LuAsO4 (space group P2_1/c, No. 14) was studied in r2SCAN+D3(BJ), where its atomic volume equals 11 Å³ per atom. Experimentally, LuAsO4 (I41/amd) has a volume of 12.53 Å³/atom (diffraction).
ScMn2Ga4 (space group I4/mmm, No. 139) was studied in r2SCAN, where its a-axis length equals 6.459 Å, its unit-cell parameter c equals 5.225 Å, its ρ_calc equals 6.607 g/cm3 and its average nearest-neighbor distance equals 2.607 Å.
Within rSCAN, Sc2YSe (space group R3m) is found to have a density of states within about 0.2 eV of the Fermi energy of 1.013 states/eV per atom and an average v_F of 1.731 10⁵ m/s.
Ba2MnSe4 (space group I4/mmm) was studied in r2SCAN (remark: not the ground state), where its ρ_calc equals 5.372 g/cm3, its average nearest-neighbor distance equals 2.726 Å, its a-axis length equals 4.962 Å, its unit-cell parameter c equals 16.20 Å and its mean first-shell distance at the Se site equals 2.511 Å.
Within PBEsol, In2GaPBi2 (space group I-4m2, No. 119) (on the lattice of In2GaPSb2) is found to have a C44 of 24.63 GPa, a Poisson's ratio from the Hill-averaged bulk and shear moduli of 0.359, a longitudinal wave velocity of the polycrystalline aggregate of 3.493 km s⁻¹, a speed of sound (shear waves, polycrystal) of 1.637 km s⁻¹ and a θ_D from the mean sound velocity of 177.8 K.
LiCd2GaSe4 (space group I-42m) was studied in WC (remark: doubtful: it includes the strain energy of another functional's geometry), where its formation energy from the elements equals -0.7 eV atom⁻¹.
Within HSE06, HfPt2Se5Te (space group P3m1, No. 156) (on the lattice of VPt2Se5Te) is found to have a density of states within about 0.2 eV of the Fermi energy of 0.075 states/eV per atom.
Hf2NbSnS8 (space group P2/m, No. 10) (+2% uniaxial strain along [001], other dimensions held) was studied in optB88-vdW, where its density of states within about 0.4 eV of the Fermi energy equals 0.284 states/eV per atom.
Within r2SCAN, AgCu3Al6 (space group P3m1, No. 156) (on the lattice of CoCu3Al6) is found to have a density of states within about 0.2 eV of the Fermi energy of 0.206 states/eV per atom.
NbCo3NiAg (space group R3m, No. 160) was studied in PBEsol+DMFT, where its largest lasting magnetic moment of any d shell in the paramagnetic regime equals 0.534 μ_B, its largest unscreened (instantaneous) d-shell local moment equals 1.772 μ_B and its effective mass enhancement equals 1.873.
Within PBEsol, Cr2FePtNi2 (space group P4mm, No. 99) is found to have a reflectance at 589 nm of 70.55 %, an index of refraction at 589 nm of 3.274, an imaginary part of the refractive index at 589 nm of 5.119, an index of refraction at 193 nm of 1.099 and an imaginary part of the refractive index at 193 nm of 2.023.
HfZrTaS6 (space group Cm) was studied in vdW-DF-C09, where its density of states within about 0.2 eV of the Fermi energy equals 0.337 states/eV per atom.
orthorhombic BaSi2 (space group Pnma) (+2.4% biaxial strain in the (100) plane) was studied in evGW@r2SCAN, where its calculated bandgap energy equals 1.5 eV. Measurements on unstrained BaSi2 (Pnma) find a band gap of 1.3 eV.
Cd7S5SeTe (space group R3m, No. 160) (at 6 GPa) was studied in r2SCAN, where its atomic volume equals 20 Å³ per atom.
Within r2SCAN+D3(BJ), Hf3S5Te (space group P3m1) is found to have an atomic volume of 23 Å³ per atom.
Within rMS-RPBEl, HfCo2P2 (space group P-3m1, No. 164) is found to have a formation energy from the elements of -0.8 eV atom⁻¹.
P2Se3S (space group Cm, No. 8) was studied in r2SCAN+D3(BJ), where its orientationally averaged effective hole mass (harmonic average) equals 0.257 m_0.
BSiPN4 (space group R3, No. 146) was studied in PET-OMat-S (machine-learned potential), where its formation energy from the elements equals -0.9 eV atom⁻¹.
Ba2PbAsBi (space group Cmc2_1, No. 36) was studied in r2SCAN, where its atomic volume equals 39 Å³ per atom.
LaZnGa3 (space group I-4m2, No. 119) was studied in rSCAN (remark: doubtful: it includes the strain energy of another functional's geometry), where its formation energy from the elements equals -0.6 eV atom⁻¹.
Within PBEsol, La3Hg3Bi4 (space group I-43d, No. 220) is found to have an atomic volume of 29 Å³ per atom.
RbCdInCl6 (space group P312, No. 149) was studied in HSE06, where its calculated bandgap energy equals 5.1 eV.
Within PBEsol, In2GaP2As (space group Immm, No. 71) (at 10 GPa) is found to have a density of states within about 0.2 eV of the Fermi energy of 0.453 states/eV per atom.
Within rev-vdW-DF2, La4SiGeBr4 (space group P2/m, No. 10) (+1.2% shear strain between [100] and [010]) (remark: doubtful) is found to have a CBM effective mass of 0.33 m_0.